crystal; symmetry; case; method; remark; result; lab value
MoAl5; R-3c; -; DFT-PBEsol; -; volume 15.2 Å³ per atom; volume = 15.47 Å³/atom (diffraction)
Rh2CoPtAl4; R-3m; -1% biaxial strain in the (0001) plane; HISS; -; "density of states within about 0.2 eV of the Fermi level 0.130 states/eV per atom; spin polarisation near the Fermi level 28.31 %; largest spin moment on one atom 1.669 μB"; -
ordered Cd0.25Hg0.75S; P-43m; -3% isotropic strain within the (110) plane; DFT-HSE06; -; calculated band gap 0.78 eV; -
Cd4SrO5; C2/m; -; MACE-MPA-0 (machine-learned potential); without LO-TO splitting; highest zone-center phonon 418 cm⁻¹; -
epsilon-niobium mononitride; P63/mmc; pressurized to 1.5 GPa; PBEsol+SOC; -; density of states within about 0.2 eV of the Fermi level 0.570 states/eV per atom; -
Pd4MnSc5; P4/mmm; -; DFT-r2SCAN; -; volume 18.1 Å³ per atom; -
Li2IrIn; I4/mmm; -; DFT-r2SCAN; doubtful; "density of states within about 0.2 eV of the Fermi level 0.339 states/eV per atom; mean Fermi velocity 7.827 10⁵ m/s"; -
Ni3PtGe2; P4mm; -; PET-OMat-S (machine-learned potential); -; "shear modulus (Hill average) 24.77 GPa; Young's modulus (Hill average) 70.93 GPa; elastic constant C11 196.3 GPa; elastic constant C12 166.2 GPa; elastic constant C13 138.0 GPa; elastic constant C33 291.4 GPa"; -